{"compound": "MoW₃O₁₂", "space_group": "P4", "system": "tungsten-site niobium (Nb_W) (site 1 of 3), 1 in 6", "method": "GGA-PBEsol", "remark": "doubtful", "energy of substitution [eV]": 0.1}
{"compound": "LiH", "space_group": "Fm-3m", "system": "(110) surface, 8.5 Å film", "method": "MACE-MPA-0 (machine-learned potential)", "surface formation energy [J/m2]": 0.9}
{"compound": "NbTiSiGe", "space_group": "Cm", "method": "r2SCAN+SOC", "DOS near E_F (about ±0.4 eV) [states/eV per atom]": 0.437}
{"compound": "Al₁₂NbTaTi₂", "space_group": "Pmmm", "system": "neutral tantalum on the aluminum site (Ta_Al) (site 1 of 6), 32-atom cell", "method": "r2SCAN+rVV10", "DOS near E_F (about ±0.4 eV) [states/eV per atom]": 0.297}
{"compound": "zinc monoselenide (ZnSe)", "space_group": "P4/nmm", "system": "sheet, 4 layers", "method": "PBE+D3(BJ)", "CBM depth below vacuum [eV]": 4.0, "experiment": "ZnSe (F-43m): electron affinity 4.09 eV (300 K)"}
{"compound": "YScIn2N4", "space_group": "P4/mmm", "method": "TPSS", "DOS near E_F (about ±0.4 eV) [states/eV per atom]": 0.013}
{"compound": "Al₂Sc₂InYN₆", "space_group": "C2", "method": "MACE-MPA-0+D3(BJ) (machine-learned potential)", "ΔH_f [eV per atom]": -1.3}
{"compound": "TiMoCo", "space_group": "Ima2", "system": "(010) surface, 5.8 Å film", "method": "GGA-PBEsol", "surface formation energy [J/m2]": 2.9}
{"compound": "GaInTe₂", "system": "neutral vacant tellurium site (Va_Te) (next to 3 Ga) in a sheet, 36-atom cell, from the pure elements", "method": "PBE+D4", "remark": "doubtful: it includes the strain energy of another functional's geometry", "formation energy [eV]": 2.7}
{"compound": "Sc₂AlN₃", "space_group": "C2/m", "method": "PET-OMat-S (machine-learned potential)", "bulk modulus B [GPa]": 206}
{"compound": "SiSn", "space_group": "Pmma", "system": "(1 0 0) slab, 8.3 Å film, hydrogen-capped", "method": "DFT-LDA", "CBM depth below vacuum [eV]": 3.6}
{"compound": "AlS", "space_group": "P63mc", "system": "I substituting for S (site 1 of 4), 1 in 24", "method": "r2SCAN+D3(BJ)", "unit-cell edge length a [Å]": 3.566, "unit-cell edge length c [Å]": 32.00, "average distance from the dopant site to its 3 nearest neighbors [Å]": 2.765, "per-atom volume change ΔV/V_0 [%]": 1.365}
{"compound": "PtPd₃Ge₂Si₂", "space_group": "Pm", "method": "GGA-PBEsol", "DOS near E_F (about ±0.4 eV) [states/eV per atom]": 0.265, "excess enthalpy over a mechanical mixture of Pmn21 Pd₂GeSi and Pmn21 Pt₂GeSi [meV per atom]": -4.653}
{"compound": "carbon (C)", "space_group": "Fmmm", "system": "sheet, 4 layers", "method": "SCAN", "work function φ [eV]": 4.3, "experiment": "C (graphene monolayer, P63/mmc): work function 4.41 eV (monolayer, UPS)"}
{"compound": "rock-salt magnesium monosulfide", "space_group": "Fm-3m", "system": "neutral vacant magnesium site (Va_Mg), 54-atom cell, Mg-rich", "method": "GGA-PBE", "remark": "doubtful", "formation energy [eV]": 5.2}
{"compound": "AlCuCo", "space_group": "F-43m", "system": "(1 1 0) slab, 9.7 Å film", "method": "r2SCAN meta-GGA", "magnetization M [μ_B/atom]": 0.4}
{"compound": "Si2CGe", "space_group": "P3m1", "system": "B substituting for C (site 2 of 2), 25% B", "method": "LAK", "DOS near E_F (about ±0.4 eV) [states/eV per atom]": 0.122}
{"compound": "TaTi₂ZrSi₈", "space_group": "Pmm2", "system": "silicon-site antimony (Sb_Si) (site 4 of 8), 12.5% Sb", "method": "GGA-PBEsol", "DOS near E_F (about ±0.4 eV) [states/eV per atom]": 0.476}
{"compound": "PdCoFe₂", "space_group": "Cmcm", "method": "EAM (force field)", "bulk modulus B [GPa]": 180}
{"compound": "Ag2CuAl2", "system": "(001) film, about 9 Å thick ({110} on the underlying tetragonal axes), with Au for the outermost Ag", "method": "r2SCAN meta-GGA", "work function φ [eV]": 4.5}
{"compound": "Ru₄Mn₈Si₃Ge", "space_group": "P-43m", "method": "rev-vdW-DF2", "remark": "doubtful: the average over energy may be far from the value at the Fermi level itself, and can even change the other way", "spin polarization near the Fermi level [%]": 69.44}
{"compound": "Pb2SnSe2Te", "space_group": "Imm2", "system": "(010) surface, 12.4 Å film", "method": "GGA-PBE", "valence band maximum below the vacuum level [eV]": 4.2}
{"compound": "MoWS₄", "space_group": "Pmmn", "system": "sheet, 1 layer", "method": "DFT-LDA", "cleaving energy [J/m2]": 0.3}
{"compound": "AlGa₂ScN₄", "space_group": "P-42m", "system": "neutral aluminum on the gallium site (Al_Ga), 32-atom cell", "method": "HSE06 hybrid DFT", "calculated width of the largest electronic gap close to E_F [eV]": 3.966, "calculated gap between the highest occupied and lowest unoccupied levels [eV]": 3.966}
{"compound": "NbTa₂C₃", "space_group": "P-3m1", "method": "revTPSS", "DOS near E_F (about ±0.4 eV) [states/eV per atom]": 0.315}
{"compound": "yttrium sesquioxide (Y₂O₃)", "space_group": "R-3c", "system": "(0001) slab, 10.1 Å film", "method": "GGA-PBE", "surface formation energy [J/m2]": 1.4, "experiment": "Y2O3 (cubic, Ia-3): mean surface energy 1.66 J/m² (surface enthalpy)"}
{"compound": "Mo3Se2S4", "system": "neutral S-on-Se antisite in a sheet, 36-atom cell, from the pure elements", "method": "RPBE", "remark": "doubtful: it includes the strain energy of another functional's geometry", "formation energy [eV]": -0.3}
{"compound": "Ca₂BaF₆", "space_group": "Immm", "system": "(0 1 0) slab, 11.7 Å film", "method": "GGA-PBE", "surface formation energy [J/m2]": 0.8}
{"compound": "TiGe₂O₆", "space_group": "C2", "system": "(0 0 1) slab, 11.7 Å film", "method": "LDA+U", "calculated band gap E_g [eV]": 3.9}
{"compound": "Cd2Hg2S3Se", "space_group": "R3m", "system": "neutral Cd vacancy (next to 1 S and 3 Se), 32-atom cell", "method": "GGA-PBE", "calculated gap between the highest occupied and lowest unoccupied levels [eV]": 0.000}
{"compound": "PtRhO₄", "space_group": "Cmmm", "system": "(0 1 0) slab, 9.7 Å film", "method": "GGA-PBE", "average nearest-neighbour interatomic distance [Å]": 1.979, "slab thickness between the outermost nuclei [Å]": 8.967, "separation of the closest pair of atoms [Å]": 1.925}
{"compound": "InSc2BN4", "space_group": "Cm", "system": "(010) surface, 8.6 Å film", "method": "r2SCAN meta-GGA", "remark": "doubtful: the cells may differ in a second way, such as a distortion that only some of them made, so their differences needn't come from the stated change", "valence band maximum below the vacuum level [eV]": 4.1}